DFT results

## Si: silicon with 2 Si removed, in charge state +1, structure 0b5662
r2SCAN results
net change in energy since the start: -1.66 eV

## CsLaTe2 (space group R-3m)
r2SCAN+rVV10 results
density: 5.10 g/cc
formation energy with respect to competing phases: -110 meV atom⁻¹
cohesive energy (E_coh): 4.26 eV per atom

## CsYCu2P2 (space group P-3m1), face: (0 0 1)
a learned potential, on slabs that it relaxed and DFT didn't results
weighted surface energy ⟨γ⟩ from the Wulff construction (slabs optimised with an ML potential, not with DFT): 0.71 J/m²
area fraction of the dominant facet family in the Wulff shape (MLIP-relaxed slabs, no DFT relaxation): 36 %
Wulff shape flatness (MLIP-relaxed slabs, no DFT relaxation): 1.66
Wulff shape elongation (MLIP-relaxed slabs, no DFT relaxation): 1
Wulff shape sphericity (MLIP-relaxed slabs, no DFT relaxation): 0.89
relative area of the {001} form in the equilibrium morphology (slabs optimised with a machine-learning force field, not by DFT): 36 %

## LiCuBr2 (space group I41/amd)
r2SCAN+rVV10 results
density: 4.92 g/cc
formation energy with respect to competing phases: 101 meV atom⁻¹
cohesive energy (E_coh): 3.12 eV per atom

## alpha-AgGaO2 (space group R-3m)
r2SCAN results
density: 7.27 g/cc
formation energy with respect to competing phases: -63 meV atom⁻¹
cohesive energy (E_coh): 4.27 eV per atom

## BaSrO2 (space group R-3m)
r2SCAN results
net magnetic moment μ: 0.00 Bohr magnetons per atom

## Al2O3: α-Al2O3 with 1 Hf, 2 O and 1 H added, and 1 Al removed, in charge state +2, structure a34bf8
Our DFT code (PBEsol) results
net change in energy since the start: 1.24 eV

## Tm2MgNi4In (space group Pmm2)
PBEsol results
density: 8.80 g/cc
D(E_F): 0.65 per eV per atom

## crystal of GaP with zinc doping of 10^17.45 per cm³, thermally annealed at 550 °C following 550 °C growth at anion share 0.45 under hydrogen at 10^−1 bar
VASP (PBEsol) results
remark: an upper limit
log₁₀(compensating charge density/cm⁻³): 12

## Ba8Pt3P3 (space group R3)
r2SCAN results
volume per atom: 32.8 A^3/atom

## GaSb:Zn ([Zn] = 10^20.25 cm⁻³, growth temperature 700 °C, anion share 1)
VASP (PBEsol with hybrid band edges) results
log10 hole carrier concentration (cm-3): 20.25
acceptor level E_A: 0.0107 eV
dopant supersaturation: -0.171 eV

## TlY2F7 (space group Pmmn)
r2SCAN results
volume per atom: 17.0 A^3/atom

## Pd3P2S8 (space group P-3m1)
HSE06 results
computed E_g: 2.60 eV
expt.: optical gap = 2.0 eV (roughly, at 300 K, from a Tauc plot of transmittance, on an exfoliated single crystal)

## WSe2, doped with 10^20.6 cm⁻³ Nb, grown at 1100 °C with anion share 0.5
VASP (PBEsol with hybrid band edges) results
remark: in holes, at the solubility limit
base-10 logarithm of the doping limit per cm³: 20.86

## CuAlTe2 (space group P-4m2)
HSE06+D3 results
computed minimum vertical gap between the valence and conduction bands: 1.80 eV
density: 5.47 g/cc
formation energy with respect to competing phases: 10 meV atom⁻¹
expt.: CuAlTe2 (I-42d): band gap = 2.06 eV; CuAlTe2 (chalcopyrite, I-42d): density = 5.47 g/cm³ (298 K)

## HeY3Zr5C7 (space group Pmmm)
r2SCAN results
density: 5.86 g/cc
cohesive energy (E_coh): 6.48 eV per atom
D(E_F): 0.236 per eV per atom

## CsNaO (space group P4/nmm)
r2SCAN results
density: 4.45 g/cc
formation energy with respect to competing phases: 12 meV atom⁻¹
cohesive energy (E_coh): 2.76 eV per atom

## Ag Σ5(310) STGB with B–C co-segregation
PBE results
GB energy: -1.19 J/m²
W_sep: 1.22 J/m²
segregation energy of the most weakly bound segregant: -2.18 eV
GB expansion: 0.690 Å

## Zn3(BO3)2 (space group Pnnm)
r2SCAN results
volume per atom: 9.5 A^3/atom
expt.: Zn3(BO3)2 (Cc): volume = 11.16 Å³/atom (diffraction)

## LiSiBO4 (space group R3)
r2SCAN results
density: 2.82 g/cc
formation energy with respect to competing phases: 28 meV atom⁻¹
cohesive energy (E_coh): 6.14 eV per atom

## SrPdAs (space group P63/mmc)
r2SCAN results
density: 6.28 g/cc
formation energy with respect to competing phases: 9 meV atom⁻¹
cohesive energy (E_coh): 3.99 eV per atom
D(E_F): 0.62 per eV per atom

## RbHS (space group P21/m)
HSE06 results
computed minimum vertical gap between the valence and conduction bands: 4.32 eV

## Cu3Au-type Pt3Sn, (110) surface
r2SCAN+rVV10 results
surface formation energy: 2.06 J/m²

## SmCdSn (space group Pnma)
PBEsol results
remark: 4f moments left out
net magnetic moment μ: 0.00 Bohr magnetons per atom